## CsIrSe2 (P63/mmc), on the lattice of CsIrS2
SOGGA11 results
remark: doubtful
⟨ε_∞⟩: 10.77
polarization-averaged long-wavelength refractive index: 3.282

## TaPt2 (Immm), 6 GPa
GGA-PBEsol results
cell volume per atom: 15.2 Å3/atom
lab value: TaPt2 (Cmcm) at ambient pressure: volume = 15.90 Å³/atom (diffraction)

## MgCd4Te5 (Imm2)
BEEF-vdW results
cell volume per atom: 36.8 Å3/atom

## CdSnCl6 (R-3)
LDA results
lowest optical phonon frequency at Γ (imaginary shown as negative): 64.84 cm⁻¹

## ordered Ba0.25Sr0.5Ca0.25Te (P2/m), (100)-plane biaxial strain: +1%, cell clamped out of plane
WC results
calculated VBM–CBM gap: 1.54 eV

## CsCa4P2As (P4/mmm)
GGA-PBEsol results
remark: without LO-TO splitting
ω_max(Γ): 281 cm⁻¹

## chalcopyrite AgGaS2 (I-42d), -1.5% uniaxial strain along [001]
WC results
E_strained − E_unstrained: 0.428 meV atom⁻¹
σ_uniaxial (tensile > 0): -0.417 GPa

## AuZn5 (P-62m), -1.5% biaxial strain in the (0001) plane, other dimensions held
MACE-MPA-0 (machine-learned potential) results
lowest optical phonon frequency at Γ (imaginary shown as negative): 65.45 cm⁻¹

## Be3Zn3S4Te2 (P3m1)
GGA-PBEsol results
cell volume per atom: 19.3 Å3/atom

## Ru3Sn2Si (Cmmm)
optB88-vdW results
remark: doubtful: it includes the strain energy of another functional's geometry
formation energy from the elements: -0.07 eV/atom

## VCu3 (Pm-3m)
rVV10 results
density of states within about 0.2 eV of the Fermi energy: 0.702 states/eV per atom
average v_F: 3.478 10⁵ m/s
spin polarization around the Fermi energy: -7.41 %
maximum atom-resolved spin moment: 2.153 μB

## Fe4Ir (I4/m), uniaxially strained by +1% along [110]
SevenNet-0 (machine-learned potential) results
cell volume per atom: 11.9 Å3/atom

## Y2ScInN4 (P4/mmm), +3% biaxial strain in the (001) plane
LDA results
cell volume per atom: 13.6 Å3/atom

## YZnSn2 (P4/nmm), (001)-plane biaxial strain: +1%, cell clamped out of plane
GGA-PBEsol results
density of states within about 0.2 eV of the Fermi energy: 0.419 states/eV per atom
E_strained − E_unstrained: 2.315 meV atom⁻¹
avg. in-plane stress (+ = tension): 1.649 GPa

## Y2BiO2 (I4/mmm), uniaxially strained by +3% along [100]
r2SCAN+SOC results
density of states within about 0.2 eV of the Fermi energy: 0.131 states/eV per atom
σ_uniaxial (tensile > 0): 2.376 GPa

## RuN2 (Pnnm), 9 GPa
r²SCAN results
remark: without LO-TO splitting
ω_max(Γ): 1042 cm⁻¹

## ordered In0.5Ga0.5S0.5Se0.5 (C2/m)
evGW0@PBEsol results
calculated direct gap E_g,dir: 2.360 eV

## ordered KBa0.5Sr0.5I3 (R3), -1% biaxial strain parallel to (0001)
r2SCAN0 results
calculated VBM–CBM gap: 6.16 eV

## GeC (P42/mnm)
AFQMC results
atomization energy per atom: 5.361 eV/atom

## beta-Ga2O3
vdW-DF-cx results
cell volume per atom: 10.8 Å3/atom
lab value: volume = 10.44 Å³/atom (273 K, diffraction)

## Al3NP2 (P-4m2), under uniaxial strain of +3% in the [001] direction, other dimensions fixed
r2SCANh results
calculated direct gap E_g,dir: 1.129 eV
E_strained − E_unstrained: 6.651 meV atom⁻¹
σ_uniaxial (tensile > 0): 4.478 GPa

## ScPt2Zn (I4/mmm)
GGA-PBEsol results
density of states within about 0.2 eV of the Fermi energy: 0.286 states/eV per atom
average v_F: 7.484 10⁵ m/s
Hill shear modulus: 70.63 GPa
modulus of elasticity (Hill average): 187.2 GPa
elastic modulus C11: 231.8 GPa
elastic modulus C12: 153.8 GPa

## ordered Zr0.5Ti0.5F2 (Pm)
RPA@r2SCAN results
E_mix (ref. TiF2 and ZrF2, both R3m): 5.679 meV atom⁻¹

## Ti6Al2O (P-3m1)
GGA-PBEsol results
lowest optical phonon frequency at Γ (imaginary shown as negative): 81.36 cm⁻¹